trigonal Na2ThN2 in P-3m1, no. 164 was studied in DFT-HSE06, where its calculated energy gap equals 2.86 eV. orthorhombic KCuZnTiS4 in Ama2, no. 40 was studied in DFT-HSE06, where its calculated energy gap equals 2.87 eV. Within r²SCANh, orthorhombic tungsten diphosphide (WP2) in Cmc2_1, no. 36 is found to have a calculated energy gap of 0.00 eV. As measured, WP2 (Cmc21) has a band gap of 0 eV (a metal, no gap). monoclinic Ag2S3 in C2/c, no. 15 was studied in DFT-HSE06, where its calculated energy gap equals 1.46 eV. trigonal TlCrReO8 in P-3, no. 147 was studied in DFT-HSE06, where its calculated energy gap equals 3.37 eV. orthorhombic WMoTe4 in Pmc2_1, no. 26 was studied in DFT-HSE06, where its calculated energy gap equals 1.16 eV. aluminum antimonide (AlSb) was studied in DFT-HSE06, where its calculated energy gap equals 1.77 eV. Measurements on AlSb (F-43m) find a band gap of 1.58 eV (zincblende, 300 K). Within r²SCANh, monoclinic TlAgMg23Cd7O32 in Cm, no. 8 is found to have a calculated energy gap of 2.07 eV. Within DFT-r2SCAN, tetragonal W7Mn5Zn2Si22 in P4/mmm, no. 123 is found to have a calculated energy gap of 0.00 eV. monoclinic ScHf5N4 in C2/m, no. 12 was studied in DFT-r2SCAN, where its calculated energy gap equals 0.00 eV. Within DFT-HSE06, tetragonal Ag2ZnBe3Al2Te8 in P-4, no. 81 is found to have a calculated energy gap of 2.55 eV. Within DFT-HSE06, triclinic Bi3SnTa3WO16 in P-1, no. 2 is found to have a calculated energy gap of 3.11 eV.